First-principles data

| crystal | symmetry | system | experimental value | functional | remark | result |
|---|---|---|---|---|---|---|
| NbW2Mo3 | C2/m | - | - | PET-MAD-S 1.6 (machine-learned potential) | without LO-TO splitting | highest-frequency Γ mode without LO–TO splitting 232 cm^-1 |
| Si3Ge2Sn | Imm2 | - | - | PBE | doubtful: it includes the strain energy of another functional's geometry | ΔH_f 0.09 eV atom⁻¹ |
| NbSiGeC | R3m | - | - | PW91 | - | D(E_F) 0.589 states/eV per atom; mean magnitude of the group velocity on the Fermi surface 4.458 10⁵ m/s |
| HfSeS | P3m1 | - | - | r2SCAN | - | m_e* 0.58 m_0 |
| PtPd2NiSi4 | Pm | - | - | PW91 | - | ΔH_f -0.50 eV atom⁻¹ |
| PbTi2SnO6 | P4mm | - | - | PBEsol | - | reciprocal of the direction-averaged inverse hole effective mass 0.454 m_0; shear modulus (VRH average) 39.72 GPa; E_VRH 100.7 GPa; elastic stiffness c11 250.7 GPa; elastic stiffness c12 57.71 GPa |
| Fe2SbO5 | I41/amd | - | - | CHGNet 0.3.0 (machine-learned potential) | without LO-TO splitting | highest-frequency Γ mode without LO–TO splitting 738 cm^-1 |
| 3R-WS2 | R3m | - | volume = 17.74 Å³/atom (diffraction) | PBE+D3(BJ) | - | volume per atom 17.4 A^3/atom |
| Ge3Si11 | R3m | uniaxial strain ε = +1% along [0001] | - | SevenNet-l3i5 (machine-learned potential) | - | total energy per atom referenced to zero strain 0.832 meV per atom; uniaxial stress (tension positive) 1.257 GPa |
| Ta3W5 | Pmmm | - | - | LDA | - | softest optical mode frequency at q = 0 (negative if unstable) 91.08 cm^-1 |
| cubic diamond (C) | - | +0.5% (001) biaxial strain | unstrained C (diamond, Fd-3m): band gap = 5.4 eV (300 K) | SCC-DFTB (tight binding) | - | calculated energy band gap 6.71 eV |
| WHf2SiO8 | Pm | - | - | r2SCAN | - | lattice parameter along the a axis 4.684 Å; cell parameter along the b axis 2.991 Å; length of lattice vector c 9.393 Å; mass per unit volume 8.794 g/cm3; mean nearest-neighbour (NN) spacing 1.922 Å; β (conventional cell) 90.09 deg |
| Sr2TiRuO6 | I4/m | +1% (001) biaxial strain | - | MACE-MPA-0 (machine-learned potential) | - | volume per atom 12.6 A^3/atom |
| rutile VO2 | P42/mnm | - | - | LDA | - | DOS near E_F (about ±0.2 eV) 0.789 states/eV per atom; shear modulus (VRH average) 123.7 GPa; E_VRH 323.2 GPa; elastic stiffness c11 358.7 GPa; elastic stiffness c12 274.9 GPa; elastic stiffness c13 194.8 GPa |
| NiBr2 | R-3m | - | - | r2SCAN+rVV10 | - | magnetic moment per atom 0.00 μ_B/atom |
| CuInSn2 | P-6m2 | - | - | MACE-MPA-0 (machine-learned potential) | - | B_0 48 GPa |
| Sb3InSe2Te4 | - | isolated sheet, uniaxial ΔL/L_0 = +1.5% along the in-plane direction orthogonal to a shortest lattice vector | - | HSE06@PBE | doubtful | EA 4.30 eV |
| O3-type NaCrS2 | - | -1% (0001) biaxial strain | unstrained NaCrS2 (R-3m): ordered moment = 2.48 μB (for Cr, powder neutron diffraction) | PBEsol | - | maximum atom-resolved spin moment 2.874 μB; total energy per atom referenced to zero strain 1.808 meV per atom; average in-plane stress (σ_xx + σ_yy)/2 (tensile > 0) -1.554 GPa |
| SrIn2Al2 | Imm2 | - | - | SevenNet-l3i5 (machine-learned potential) | without LO-TO splitting | highest-frequency Γ mode without LO–TO splitting 273 cm^-1 |
| Co4SnP | P-6m2 | under 8 GPa | - | PBE | - | DOS near E_F (about ±0.2 eV) 0.968 states/eV per atom; spin polarisation near the Fermi level 2.97 %; maximum atom-resolved spin moment 0.149 μB |
| Cs2IBr | Fm-3m | +0.8% (001) biaxial strain | - | PBEsol | - | ε_s 9.1 |
| InGa3Al2Sb6 | Cm | - | - | r2SCAN | - | m_e* 0.06 m_0 |
| NbAs2 | I4/mmm | - | - | rev-vdW-DF2 | - | ΔH_f -0.35 eV atom⁻¹ |
| α-quartz SiO2 | - | +2.25% (0001) biaxial strain | - | non-SCC DFTB (tight binding) | - | total energy per atom referenced to zero strain 2.853 meV per atom; average in-plane stress (σ_xx + σ_yy)/2 (tensile > 0) 1.580 GPa |
| Be3C2Ge | P63/mmc | - | - | PBEsol | - | ΔH_f 0.50 eV atom⁻¹ |
| Sr2MgReO6 | Fm-3m | under 10 GPa | - | PBE | doubtful | maximum atom-resolved spin moment 0.660 μB |
| TiCoCuAl | P4mm | -0.8% (001) biaxial strain | - | vdW-DF-cx | - | calculated energy band gap 0.00 eV |
| AlBN2 | P-6m2 | - | - | LDA | - | volume per atom 10.6 A^3/atom |
| GaAlN2 | P3m1 | +2% uniaxial strain along [0001], other dimensions held | - | MS2 | - | reciprocal of the direction-averaged inverse hole effective mass 0.559 m_0; total energy per atom referenced to zero strain 5.147 meV per atom; uniaxial stress (tension positive) 7.572 GPa |
| WZ AlAs | - | +4.5% [0001]/[11-20] shear strain | unstrained AlAs (sphalerite, F-43m): electronic permittivity = 8.16 (extrapolated to high frequency) | PBEsol | - | softest optical mode frequency at q = 0 (negative if unstable) 66.84 cm^-1; mean electronic dielectric constant ε_∞ 9.634 |
| ScLuO3 | P3m1 | +2.4% (0001) biaxial strain | - | PBE | - | total energy per atom referenced to zero strain 11.65 meV per atom; average in-plane stress (σ_xx + σ_yy)/2 (tensile > 0) 6.152 GPa |
| In2AuBi | F-43m | - | - | PBE | - | softest optical mode frequency at q = 0 (negative if unstable) 38.05 cm^-1 |